Computed values

## Nb5MoSi2 [P-4m2], on the lattice of V5MoSi2
DFT (PBEsol) results
D(E) averaged from about 0.2 eV below to about 0.2 eV above EF: 0.779 states/eV per atom

## Na5InF8 [C2/m, #12]
PET-MAD-S 1.6 (machine-learned potential) results
lowest zone-centre optic mode frequency (negative when imaginary): 82.35 1/cm

## Cd7HgSeTe7 [Pmm2, #25]
hybrid DFT (HSE06) results
formation energy from the elements: -0.56 eV/atom

## potassium chromite [C2/m, #12]
DFT (r2SCAN) results
magnetic moment per atom: 0.00 μ_B/atom

## Ta6Zr6PdPt3 [R3, #146], on the lattice of Ta6Nb6PdPt3
OFR2 results
D(E) averaged from about 0.4 eV below to about 0.4 eV above EF: 0.658 states/eV per atom

## NbNiPt [Pma2, #28]
hybrid DFT (HSE06) results
magnetic moment per atom: 0.43 μ_B/atom

## Cd2Hg3S2Te3 [Cm, #8]
B3PW91 results
calculated band gap Eg: 0.49 eV

## cotunnite HfO2 [Pnma], +2% uniaxial strain along [010], other dimensions held
DFT (r2SCAN) results
threshold energy for strong absorption (10 per micrometer): 5.590 eV
spectral reflectance at 589 nm: 15.80 %
real refractive index (589 nm): 2.320
optical constant k at λ = 589 nm: 0.000
real refractive index (193 nm): 3.292
optical constant k at λ = 193 nm: 0.680
experiment: unstrained HfO2 (phase not stated): refractive index = 1.95 (infrared)

## PuOs2Si2 [I4/mmm]
rVV10+SOC results
magnetic moment per atom: 0.89 μ_B/atom

## calcium orthogermanate [I4/mmm, #139], at 16 GPa
hybrid DFT (HSE06) results
bulk modulus B0: 224 GPa

## Cd3PbS3Se [P4/mmm, #123]
DFT (r2SCAN) results
remark: doubtful: two programs disagree under PBEsol
real refractive index (589 nm): 3.814
optical constant k at λ = 589 nm: 0.611

## Pb3Sn3Se4Te2 [C2/m, #12]
DFT (r2SCAN) results
minimum distance from Pb to its nearest neighbors: 3.019 angstrom
maximum distance from Pb to its first-shell neighbors: 3.177 angstrom

## LaClAt2 [R3m, #160]
HSE06+BSE results
remark: doubtful
exciton binding energy (lowest direct state): 0.516 eV
lowest optically allowed excitonic transition energy: 2.426 eV

## CoPd2PtTe6 [R-3, #148], at 0.5 GPa
r2SCAN+rVV10 results
V/N: 22.7 Å3/atom

## In3S4 [Fd-3m, #227]
DFT (r2SCAN) results
a-axis lattice constant: 11.05 angstrom
mass density: 4.654 g/cm3
mean distance to the closest neighbouring atom: 2.588 angstrom
shortest In nearest-neighbor distance: 2.554 angstrom
experiment: a = 10.724 Å (diffraction)

## mercury(II) cyanamide [P21/c, #14], -0.5% biaxial strain in the (001) plane
rev-vdW-DF2 results
calculated direct gap Eg,dir: 2.006 eV